According to PBEsol+U+D3(BJ)-ATM, Mg6O8Zr (space group Fm-3m) has a static εr of 12. According to DFT-HSE06, Al2AsO8Ta (space group Cmmm) has a ΔHf of -2.5 eV atom⁻¹. At the DFT-PBEsol level, Rb4SnGe3Sb2Bi2 (space group Cm) shows a density ρ of 5.237 g/cc, a mean distance to the closest neighbouring atom of 3.056 angstrom, a unit-cell parameter a of 27.77 angstrom, a lattice constant b of 4.293 angstrom, a lattice constant c of 7.394 angstrom and a conventional unit cell angle β of 105.4 degrees. According to DFT (LDA), AlAs2NSb2 (space group P3m1) has an electronic density of states near the Fermi level (within about 0.2 eV) of 0.298 states/eV per atom. At the GW (G₀W₀@r2SCAN) level, vacancy-ordered layered perovskite Bi2Br9Cs3 (+1.5% biaxial strain in the (0001) plane) shows a computed lowest direct band-gap energy E_dir of 4.218 eV. Experiment gives unstrained Bi2Br9Cs3 (P-3m1) an optical gap of 2.84 eV (spectroscopic ellipsometry). According to SevenNet-0 (machine-learned potential), LiGaSe2 (space group I-42d) has an average volume per atom of 24 A^3/atom. As measured, LiGaSe2 (Pna21) has a volume of 22.98 Å³/atom (diffraction). According to DFT-PBEsol, Ga4P4SZn (space group R3m) (+1.5% biaxial strain in the (11-20) plane, other dimensions held) (remark: without LO-TO splitting) has a highest optical phonon frequency at Γ of 365 1/cm. At the LDA+SOC level, Al2WZn (space group I-4m2) (at 15 GPa) shows an average volume per atom of 13 A^3/atom. At the PET-OMat-S (machine-learned potential) level, CuOSeY (space group P4/nmm) shows a modulus of rigidity (Hill average) of 33.96 GPa, a modulus of elasticity (Hill average) of 89.22 GPa, a second-order elastic constant C11 of 168.7 GPa, a second-order elastic constant C12 of 49.47 GPa, a second-order elastic constant C13 of 51.19 GPa and a second-order elastic constant C33 of 99.12 GPa. At the HSE06+BSE level, CuLi5O4 (space group C2/m) (-1.5% biaxial strain in the (100) plane, other dimensions held) shows a binding energy of the first direct exciton of 2.197 eV. According to AM05, CsRbCdZnF6 (space group F-43m) has a max. Γ phonon freq. (computed cell) of 456.6 1/cm and an energy of mixing ΔE_mix (reference states: Rb2CdZnF6 and Cs2CdZnF6, both in space group Fm-3m) of 1.842 meV atom⁻¹. According to EAM (force field), Ag4Au3 (space group Immm) (remark: without LO-TO splitting) has a highest optical phonon frequency at Γ of 163 1/cm. According to DFT-PBEsol, Fr2Rb4IBr5 (space group C2/m) has a one-third of the trace of the high-frequency dielectric tensor of 2.711 and an isotropically averaged refractive index n(λ → ∞) of 1.646. At the PET-OMat-S (machine-learned potential) level, GaInPSb (space group Pmm2) shows a lowest zone-centre optic mode frequency (negative when imaginary) of 32.95 1/cm. At the PBEsol+D3(BJ) level, CsLiSe (space group P-6m2) shows an incompressibility of 26 GPa. According to r2SCAN-L, PtTe5 (space group Cmmm) (at 1.5 GPa) has an electronic density of states near the Fermi level (within about 0.2 eV) of 0.321 states/eV per atom.